Simulation summary

DFT-PBEsol gives orthorhombic HfMn2Co2Zn (Imm2) (1/1 SL) (remark: not the ground state) a DOS near EF (about ±0.4 eV) of 1.068 states/eV per atom, a spin polarization near EF of 8.22 %, a Hill-averaged shear modulus GH of 83.07 GPa, a modulus of elasticity (Hill average) of 218.3 GPa, a maximum zone-centre vibrational frequency of the computational cell of 361.3 cm⁻¹ and a highest spin moment of any atom of 1.109 μB. HISS predicts that orthorhombic AuCuCoSn (Pmmm) has a DOS near EF (about ±0.4 eV) of 0.340 states/eV per atom. DFT (LDA) predicts that tetragonal SrNiRuSi2 (I-4m2) has a DOS near EF (about ±0.4 eV) of 0.460 states/eV per atom. mTASK gives tetragonal NaPoSeS (I-4m2) (1/1 SL) (remark: doubtful) a DOS near EF (about ±0.4 eV) of 0.221 states/eV per atom. HISS gives rhombohedral MgSc2O (R-3m) a DOS near EF (about ±0.4 eV) of 0.452 states/eV per atom. r²SCAN+rVV10 predicts that rhombohedral NbSeS (R3m) (4/4 SL) has a DOS near EF (about ±0.4 eV) of 0.703 states/eV per atom. DFT-PBEsol gives tetragonal Nb2NiRu (P4/mmm) (1/1 SL) a DOS near EF (about ±0.4 eV) of 0.901 states/eV per atom. TASK gives tetragonal YbPd2Pt (P4/mmm) a DOS near EF (about ±0.4 eV) of 0.682 states/eV per atom. DFT-r2SCAN predicts that rhombohedral Nb2Ta2Co6AgIr (R3m) (2/2 SL) has a DOS near EF (about ±0.4 eV) of 0.896 states/eV per atom, a spin polarization near EF of -8.00 % and a highest spin moment of any atom of 1.808 μB. BEEF-vdW gives orthorhombic V4PdIn (Cmmm) a DOS near EF (about ±0.4 eV) of 0.980 states/eV per atom. r²SCAN-L gives tetragonal WPt4 (I4/m) a DOS near EF (about ±0.4 eV) of 0.812 states/eV per atom. DFT-r2SCAN predicts that AlB2-type TaB2 has a DOS near EF (about ±0.4 eV) of 0.321 states/eV per atom, a Hill-averaged shear modulus GH of 211.4 GPa, a modulus of elasticity (Hill average) of 518.8 GPa, a C11 of 626.5 GPa, a C12 of 150.5 GPa and a C13 of 208.2 GPa. Experimentally, TaB2 (P6/mmm) has a shear modulus of 228 GPa (powder) and a Young's modulus of 551 GPa (powder). SCAN gives Y3Ru2Zn (P4/mmm) (remark: doubtful: the average over energy may be far from the value at the Fermi level itself, and can even change the other way) a DOS near EF (about ±0.4 eV) of 0.600 states/eV per atom. vdW-DF3-opt1 gives VNiSi (P63/mmc) a DOS near EF (about ±0.4 eV) of 0.986 states/eV per atom. DFT-PBEsol predicts that tetragonal TiNbCu4Al2 (P4/mmm) (2/2 SL) has a DOS near EF (about ±0.4 eV) of 0.603 states/eV per atom, a spin polarization near EF of 0.95 % and a highest spin moment of any atom of 0.418 μB. r²SCAN+rVV10 gives tetragonal Ir2CoNi (I-4m2) a DOS near EF (about ±0.4 eV) of 1.230 states/eV per atom.